Calculated properties

PET-OMAD-S (machine-learned potential) predicts that hexagonal La2O3 (P-3m1) (remark: doubtful: it relaxed to a cell whose proportions differ from the given one's by over 8%) has a volume of 15.8 Å³/atom. In experiments on La2O3 (Ia-3), the volume is 18.62 Å³/atom (diffraction).
PBEsol+U gives gallium tantalum oxide (GaTaO₄) (#216) a volume of 25.1 Å³/atom.
r2SCAN predicts that gallium aluminum bismuth antimonide (Ga₃Al₂Bi₃Sb₂) (#5) has a volume of 30.9 Å³/atom.
r²SCAN+rVV10 gives C15 ZrCr2 (Fd-3m) a volume of 14.9 Å³/atom. Experimentally, ZrCr2 (Fd-3m) has a volume of 15.65 Å³/atom (diffraction).
HISS gives A15 Nb₃Au (+1.5% biaxial strain in the (111) plane) a volume of 17.8 Å³/atom. In experiments on unstrained Nb3Au (Pm-3n), the volume is 17.56 Å³/atom (diffraction).
AM05 gives magnesium sulfide (MgS) (#160) a volume of 22.7 Å³/atom. Experiment gives MgS (Fm-3m) a volume of 17.61 Å³/atom (diffraction).
SevenNet-l3i5 (machine-learned potential) predicts that rubidium fluoride (RbF₂) (#139) (+1% uniaxial strain along [100]) has a volume of 20.1 Å³/atom.
PBEsol predicts that TiRhZn (P-3m1) has a volume of 14.2 Å³/atom.
CAM-B3LYP gives indium bismuth antimonide (In₄BiSb₃) (#215) (+0.8% uniaxial strain along [001]) a volume of 35.4 Å³/atom.
GAM predicts that the Nb-Mo-Pt compound Nb₄Mo₃Pt (#47) has a volume of 16.9 Å³/atom.
PBEsol+D3(BJ) predicts that lead cadmium telluride (PbCd₅Te₆) (#146) has a volume of 34.8 Å³/atom.
HSE06 gives MgGeZn₂SO₃ (#25) a volume of 16.7 Å³/atom.
PET-OMat-S (machine-learned potential) predicts that tungsten phosphide (WP₂) (#12) (-3% biaxial strain in the (100) plane) has a volume of 14.3 Å³/atom. As measured, unstrained WP2 (C2/m) has a volume of 14.60 Å³/atom (diffraction).
mBEEF predicts that SrLa (P4/nmm) has a volume of 45.7 Å³/atom.
r2SCAN predicts that MgCdSe2 (Pmc21) has a volume of 27.5 Å³/atom.
BLYP gives the Cr-Ni-Ag compound CrNi₂Ag (#123) a volume of 13.4 Å³/atom.
r2SCAN predicts that barium lead oxide (BaPb₃O₄) (#107) (-0.75% uniaxial strain along [100]) has a volume of 21.4 Å³/atom.
mBEEF predicts that AgSbS3 (Cmcm) has a volume of 23.0 Å³/atom.
LDA predicts that potassium nickel selenide (KNi₂Se₂) (#139) (at 4 GPa) has a volume of 17.2 Å³/atom. Measurements on KNi2Se2 (I4/mmm) at ambient pressure find a volume of 20.49 Å³/atom (diffraction).
PBEsol gives chalcopyrite CdSiP₂ (-1% biaxial strain in the (100) plane) a volume of 20.7 Å³/atom.
PBEsol predicts that zirconium titanium bismuth antimonide (Zr₃TiBi₂Sb₂) (#156) has a volume of 24.1 Å³/atom.
PBEsol gives HfNbMo3 (R3m) a volume of 16.6 Å³/atom.
r2SCAN gives the Y-Pt-In compound Y₂PtIn (#123) a volume of 23.9 Å³/atom.
PBEsol gives NbPt (Pmma) a volume of 15.9 Å³/atom.